Simulation summary

| formula | symmetry | system | theory | result | observed |
|---|---|---|---|---|---|
| sulvanite-type Cu3VSe4 | - | temperature: 300 | DFT (r2SCAN) | lattice thermal conductivity along c at 300 K by the Boltzmann equation in r2SCAN 7.34 W/(m K) | thermal conductivity = 3.7 W/(m K) (polycrystal, 323 K) |
| tetragonal intermetallic TaW8 | #139 | - | DFT (r2SCAN) | bulk modulus 306 GPa | - |
| tetragonal LiMgMn2GeAs | #99 | - | DFT (PBEsol) | density 5.29 g/cm³; energy above competing phases 125 meV/atom; states at Fermi level 0.32 per eV per atom | - |
| tetragonal Tl9BiTe6 (thallium bismuth telluride) | #87 | temperature: 600, bands: hse06, doping: 21 | Boltzmann transport at a constant relaxation time (r2SCAN's bands fitted to HSE06's, with spin-orbit coupling) | Seebeck coefficient with 10²¹ electrons per cm³ at 600 K from the bands alone -59 μV/K; conductivity mass with 10²¹ electrons per cm³ at 600 K 0.62 mₑ; complexity factor with 10²¹ electrons per cm³ at 600 K 2.1; peak power factor with electrons at 600 K for 10 fs 22.7 μW/(cm K²); peak power factor with electrons at 600 K for 10 fs along the best axis 26.8 μW/(cm K²); ratio of the best axis's peak power factor with electrons at 600 K to the worst axis's at that doping 1.3 | - |
| c-Zr3N4 | #220 | - | DFT (r2SCAN) | density 7.04 g/cm³; energy above competing phases 61 meV/atom; cohesive energy 6.92 eV/atom | density = 7.15 g/cm³ (cubic (c-Zr3N4)) |
| MoCoGa | F-43m | - | hybrid DFT (HSE06) | calculated band gap 0.30 eV | - |
| tetragonal La2BiO2 (lanthanum bismuth oxide) | #139 | (1 0 1) surface | r2SCAN+rVV10 | work function 3.65 eV | - |
| rhombohedral Y2O3 (yttrium oxide) | #167 | - | DFT (r2SCAN) | formation energy -3.83 eV per atom | Y2O3 (Ia-3): formation enthalpy = -1906.7 kJ/mol, or -3.9523 eV/atom |